{"compound": "Bi₂InSe₄I", "space_group": "No. 12", "system": "neutral vacancy on the Se sublattice (next to 2 Bi and 1 In), supercell of 24 atoms", "method": "GW (G0W0 from HSE06)", "calculated widest gap near the Fermi level [eV]": 1.594, "calculated gap between filled and empty levels [eV]": 1.594}
{"compound": "MgSc₂MnO₆", "space_group": "No. 148", "method": "HSE", "calculated widest gap near the Fermi level [eV]": 4.038, "calculated gap between filled and empty levels [eV]": 4.038, "largest spin moment on one atom [μB]": 2.749}
{"compound": "SnFBr", "space_group": "No. 11", "system": "substitutional O on the F site, site fraction 1/12", "method": "HSE", "calculated widest gap near the Fermi level [eV]": 2.839, "calculated gap between filled and empty levels [eV]": 0.000}
{"compound": "ZnS", "space_group": "Cm", "system": "Si substituting for S (site 4 of 5), 1 in 20", "method": "GGA-PBEsol", "remark": "doubtful", "calculated widest gap near the Fermi level [eV]": 0.935, "measured": "undoped ZnS (phase not stated): band gap 3.68 eV (300 K, direct)"}
{"compound": "rutile TiO₂", "method": "M05", "calculated widest gap near the Fermi level [eV]": 4.223, "calculated gap between filled and empty levels [eV]": 4.223, "measured": "band gap 3.1 eV (rutile, bulk)"}
{"compound": "SnS", "space_group": "P4/m", "system": "Sb substituting for S (site 1 of 2), 1 in 16", "method": "HSE", "calculated widest gap near the Fermi level [eV]": 0.570, "calculated gap between filled and empty levels [eV]": 0.000, "measured": "undoped SnS (orthorhombic, Pnma): band gap 1.1 eV (approximate)"}
{"compound": "Mg2Cd4Hg2AsTe7", "space_group": "P1", "system": "middle pair", "method": "HSE", "calculated widest gap near the Fermi level [eV]": 1.365, "calculated gap between filled and empty levels [eV]": 0.000}
{"compound": "In8Te2Se3S3", "space_group": "Pm", "system": "neutral S vacancy (site 3 of 3), 32-atom cell", "method": "DD-r2SCANH", "calculated widest gap near the Fermi level [eV]": 0.998, "calculated gap between filled and empty levels [eV]": 0.998}
{"compound": "Zn₄HfSnO₈", "space_group": "No. 10", "system": "neutral vacancy on the O sublattice (next to 2 Hf and 2 Zn), supercell of 28 atoms", "method": "GGA-PBEsol", "calculated widest gap near the Fermi level [eV]": 1.343, "calculated gap between filled and empty levels [eV]": 1.343}
{"compound": "CsRbAg₂ZrTe₄", "space_group": "No. 3", "system": "neutral Ag-on-Zr antisite defect, supercell of 36 atoms", "method": "HSE", "calculated widest gap near the Fermi level [eV]": 1.680, "calculated gap between filled and empty levels [eV]": 0.236, "net spin moment of the cell [μB]": 3, "largest spin moment on one atom [μB]": 0.397}
{"compound": "Ag3NO3Se", "space_group": "R3c", "method": "rev-vdW-DF2", "calculated widest gap near the Fermi level [eV]": 0.677, "calculated gap between filled and empty levels [eV]": 0.677}
{"compound": "Mo3S3SeTe2", "space_group": "Cm", "system": "neutral Te-on-S antisite (site 2 of 2), 36-atom cell", "method": "HSE06+D3(BJ)", "calculated widest gap near the Fermi level [eV]": 1.169, "calculated gap between filled and empty levels [eV]": 1.169}
{"compound": "ZrGe₂O₆", "space_group": "No. 15", "system": "substitutional Sc on the Zr site, site fraction 1/4", "method": "r2SCAN+D3(BJ)", "calculated widest gap near the Fermi level [eV]": 4.220, "calculated gap between filled and empty levels [eV]": 0.590}
{"compound": "Y₂ZnO₄", "space_group": "No. 12", "system": "substitutional Cd on the Zn site, site fraction 1/4", "method": "HSE", "calculated widest gap near the Fermi level [eV]": 4.258, "calculated gap between filled and empty levels [eV]": 4.258}
{"compound": "Cs₂AuBi", "space_group": "No. 63", "system": "neutral vacancy on the Cs sublattice, supercell of 32 atoms", "method": "r²SCAN", "calculated widest gap near the Fermi level [eV]": 1.071, "calculated gap between filled and empty levels [eV]": 0.000}
{"compound": "Ba₂BiNbO₆", "space_group": "No. 15", "system": "substitutional Sr on the Ba site (site 2 of 2), site fraction 1/8", "method": "HISS", "calculated widest gap near the Fermi level [eV]": 4.296, "calculated gap between filled and empty levels [eV]": 4.296, "measured": "Ba2BiNbO6 (double perovskite, R-3): band gap 2.8 eV (film, 300 K, UV-vis-NIR absorption)"}
{"compound": "LiCoSO4F", "space_group": "P-1", "method": "HSE12", "calculated widest gap near the Fermi level [eV]": 5.997, "calculated gap between filled and empty levels [eV]": 5.997, "largest spin moment on one atom [μB]": 2.738}
{"compound": "FrNa₂Cu₃P₂", "space_group": "No. 166", "system": "substitutional Cs on the Fr site, site fraction 1/4", "method": "DSH", "calculated widest gap near the Fermi level [eV]": 1.704, "calculated gap between filled and empty levels [eV]": 1.704}
{"compound": "BiInO₃", "space_group": "No. 62", "system": "substitutional Tl on the In site, 25% Tl-doped", "method": "HISS", "calculated widest gap near the Fermi level [eV]": 3.663, "calculated gap between filled and empty levels [eV]": 3.663}
{"compound": "orthorhombic HgO", "system": "substitutional Bi on the Hg site, 6.25% Bi-doped", "method": "rVV10", "calculated widest gap near the Fermi level [eV]": 0.630, "calculated gap between filled and empty levels [eV]": 0.000, "measured": "undoped HgO (montroydite, Pnma): band gap 1.9 eV"}
{"compound": "MoInF6", "space_group": "R-3", "method": "MS1", "calculated widest gap near the Fermi level [eV]": 1.978, "calculated gap between filled and empty levels [eV]": 1.978}
{"compound": "TeO₃", "space_group": "No. 167", "method": "evGW0@r2SCAN", "calculated widest gap near the Fermi level [eV]": 3.672, "calculated gap between filled and empty levels [eV]": 3.672, "measured": "optical gap 3.1 eV (at an unstated temperature, by diffuse reflectance)"}
{"compound": "Zn₂HfO₄", "space_group": "No. 12", "system": "substitutional N on the O site (3-fold site), site fraction 1/20", "method": "r²SCAN", "calculated widest gap near the Fermi level [eV]": 1.594, "calculated gap between filled and empty levels [eV]": 1.594}
{"compound": "Mg₂SiO₄", "space_group": "No. 164", "system": "substitutional Ir on the Mg site (site 1 of 2), site fraction 1/12", "method": "HSE", "calculated widest gap near the Fermi level [eV]": 2.157, "calculated gap between filled and empty levels [eV]": 2.098, "net spin moment of the cell [μB]": 1, "largest spin moment on one atom [μB]": 0.820, "measured": "undoped Mg2SiO4 (forsterite, Pnma): band gap 7.8 eV"}
{"compound": "Cu3N", "space_group": "Pm-3m", "method": "vdW-DF-cx", "calculated widest gap near the Fermi level [eV]": 0.254, "calculated gap between filled and empty levels [eV]": 0.254, "measured": "band gap 1.75 eV"}
{"compound": "AgSe₃I", "space_group": "No. 53", "method": "r²SCAN", "calculated widest gap near the Fermi level [eV]": 1.667, "calculated gap between filled and empty levels [eV]": 1.667}
{"compound": "In4GaAlAs6", "space_group": "C222", "system": "Cd substituting for In (site 1 of 2), 1 in 8", "method": "r²SCAN", "calculated widest gap near the Fermi level [eV]": 0.459, "calculated gap between filled and empty levels [eV]": 0.000}
{"compound": "HfZrTiS6", "space_group": "P3m1", "system": "P substituting for S (site 1 of 6), 1 in 24", "method": "HSE06+D3(BJ)", "remark": "doubtful", "calculated widest gap near the Fermi level [eV]": 0.829, "net spin moment of the cell [μB]": 0.000, "largest spin moment on one atom [μB]": 0.000}
{"compound": "RbKBrI", "space_group": "No. 123", "system": "substitutional Se on the I site, site fraction 1/8", "method": "GGA-PBEsol", "calculated widest gap near the Fermi level [eV]": 3.210, "calculated gap between filled and empty levels [eV]": 0.170}
{"compound": "CsKAs₂P", "space_group": "No. 69", "method": "r2SCAN+rVV10", "calculated widest gap near the Fermi level [eV]": 0.619, "calculated gap between filled and empty levels [eV]": 0.619}
{"compound": "Sn₂WMo₂S₁₀", "space_group": "No. 1", "method": "LMBJ", "calculated widest gap near the Fermi level [eV]": 0.468, "calculated gap between filled and empty levels [eV]": 0.468}
{"compound": "wolframite InTaO₄", "space_group": "No. 13", "system": "substitutional Pt on the In site, 25% Pt-doped", "method": "HISS", "calculated widest gap near the Fermi level [eV]": 2.379, "calculated gap between filled and empty levels [eV]": 2.379, "net spin moment of the cell [μB]": 1, "largest spin moment on one atom [μB]": 0.634}